Crystal & Symmetry & Case & Functional & Remark & Result & lab value \\
\hline
VCo2NiSi5 & Imm2 & - & PBEsol & - & density of states within about 0.2 eV of the Fermi energy 0.280 states/eV per atom & - \\
La2Cu4AlSn3 & P-4m2 & neutral aluminum antisite on the lanthanum site (Al_{La}), vs. pure elements, 30 atoms/cell & r2SCAN+SOC & - & ΔE_f 4.02 eV & - \\
BaIrO4 & C2/c & - & vdW-DF-C09 & doubtful: it includes the strain energy of another functional's geometry & ΔH_f -1.70 eV atom⁻¹ & - \\
(11-20) ordered K0.5Na0.5GeAs surface & P3m1 & film thickness 5.7 Å & PBEsol+D3(BJ) & doubtful: it includes the strain energy of another functional's geometry & surface energy per unit area 0.61 J/m^2 & - \\
CsRbHgF6 & P3m1 & neutral interstitial lithium (Li_{i}), vs. pure elements, 27 atoms/cell & N12 & doubtful: it includes the strain energy of another functional's geometry & ΔE_f -5.29 eV & - \\
trichromium silicide & Pm-3n & substitutional niobium impurity at the chromium site (Nb_{Cr}), 1-in-24 replacement & r2SCAN+rVV10 & - & substitution energy 0.37 eV & - \\
YMnAlS4 & Imma & substitutional tin impurity at the aluminum site (Sn_{Al}), 1-in-4 replacement & PBEsol+DMFT & not the ground state & largest paramagnetic-state d-shell local moment at long times 4.768 μ_B; largest equal-time local magnetic moment of any d shell 4.793 μ_B & - \\
AuIn2 & I4/mcm & - & LDA & - & atomic volume 21.0 Å³ per atom & AuIn2 (Fm-3m): volume = 22.91 Å³/atom (diffraction) \\
Sc3PdO & Cmcm & - & r2SCAN & - & theoretical E_gap 0.00 eV & - \\
Ca2La4As3N2 & I4/mmm & neutral La vacancy, 33-atom cell & PBEsol & - & density of states within about 0.4 eV of the Fermi energy 0.139 states/eV per atom & - \\
MgGaSnN3 & Cc & neutral N vacancy (next to 2 Ga, 1 Mg and 1 Sn), 36-atom cell, from the pure elements & r2SCAN & - & ΔE_f 3.13 eV & - \\
(100) YFeF6 surface & C2/m & film thickness 5.2 Å & HSE06 & doubtful: it includes the strain energy of another functional's geometry & surface energy per unit area 0.76 J/m^2 & - \\